First-principles data

HSE06@PBE gives ZrSn₂S₆ (C2/m, monoclinic) a calculated minimum direct band gap of 1.981 eV.

HSE06@PBE gives Ga₃PSb₂ (Imm2, orthorhombic) a calculated minimum direct band gap of 0.776 eV.

HSE06@PBE predicts that the zinc-blende aluminium phosphide (110) surface (F-43m, cubic) (film 5.8 angstroms in thickness) has a calculated minimum direct band gap of 1.294 eV. Experimentally, bulk AlP (zincblende, F-43m) has a smallest direct gap of 3.63 eV (4 K, optical).

LDA predicts that a freestanding sheet of ordered Hf₀.₂₅Ti₀.₇₅NCl (Cmm2, orthorhombic) (number of layers: 1) has a calculated minimum direct band gap of 0.744 eV.

HSE06@PBE predicts that the ordered Ge₀.₅Si₀.₅C (110) surface (I-42d, tetragonal) (hydrogen-terminated film, 6.4 Å thick) has a calculated minimum direct band gap of 3.510 eV.

LDA gives MgZnO2 (P-6m2) a calculated minimum direct band gap of 1.956 eV. Measurements on MgZnO2 (alloy, P63mc) find a band gap of 4.5 eV (film).

LDA gives the (100) surface of Li2Sr2CTe (Pmn21) (6.2 Å film) (remark: doubtful: the gap is so narrow that the bands may be crossed or inverted) a calculated minimum direct band gap of 0.062 eV.

PBE gives Cs₂LiCl₃ (Cmcm, orthorhombic) a calculated minimum direct band gap of 5.145 eV.

PBEsol predicts that the KAgTe (100) surface (P4/nmm, tetragonal) (film 14.2 angstroms in thickness) has a calculated minimum direct band gap of 0.846 eV.

HSE06@PBE predicts that the ordered GeS₀.₅Te₀.₅ (010) surface (Cm, monoclinic) (film 9.9 angstroms in thickness) has a calculated minimum direct band gap of 1.059 eV.

HSE06@PBE predicts that the (100) surface of Ga2AlAs3 (Imm2) (4.0 Å film) has a calculated minimum direct band gap of 2.628 eV.

PBE predicts that Al6SbP2As3 (P31m) has a calculated minimum direct band gap of 1.750 eV.

rev-vdW-DF2 predicts that a freestanding sheet of Sn₂BiSb₃Te₈ (Pm, monoclinic) (2 layers thick) has a calculated minimum direct band gap of 0.381 eV.

LDA gives phenacite-type germanium(IV) nitride a calculated minimum direct band gap of 1.994 eV.

r2SCAN gives the (100) surface of BiCuSeO (P4/nmm) (7.9 Å film) a calculated minimum direct band gap of 0.722 eV.

PBE0@PBE gives the (001) surface of rutile SnO2 (P42/mnm) (6.4 Å film) a calculated minimum direct band gap of 3.157 eV. In the lab, bulk SnO2 (rutile, P42/mnm) shows a band gap of 3.7 eV (0 K).

HSE06@PBE predicts that the NaNCO (11-20) surface (R3m, rhombohedral) (film 6.9 angstroms in thickness) has a calculated minimum direct band gap of 5.978 eV.

PBE0@PBE gives BaAg₂S₂ (P-3m1, trigonal) a calculated minimum direct band gap of 2.678 eV.

PBE+U predicts that the titanium orthosilicate (010) surface (Cmmm, orthorhombic) (film 15.6 angstroms in thickness) has a calculated minimum direct band gap of 1.351 eV.

rev-vdW-DF2 gives the hafnium dioxide (100) surface (P4₂/nmc, tetragonal) (film 10.8 angstroms in thickness) a calculated minimum direct band gap of 3.661 eV. In experiments on bulk HfO2 (phase not stated), the smallest direct gap is 5.9 eV.

GLLB-SC predicts that a freestanding sheet of tungsten trisulphide (P4/ncc, tetragonal) (number of layers: 1) has a calculated minimum direct band gap of 1.761 eV.

HSEsol gives the BaAg₂SnS₄ (010) surface (I222, orthorhombic) (film 7.1 angstroms in thickness) a calculated minimum direct band gap of 2.687 eV.

PBEsol gives the (100) surface of InAl2PAs2 (I-4m2) (4.1 Å film) a calculated minimum direct band gap of 1.621 eV.

LAK gives the zinc-blende gallium antimonide (110) surface (film 4.3 angstroms in thickness) a calculated minimum direct band gap of 1.593 eV. In the lab, bulk GaSb (F-43m) shows a band gap of 0.67 eV (direct).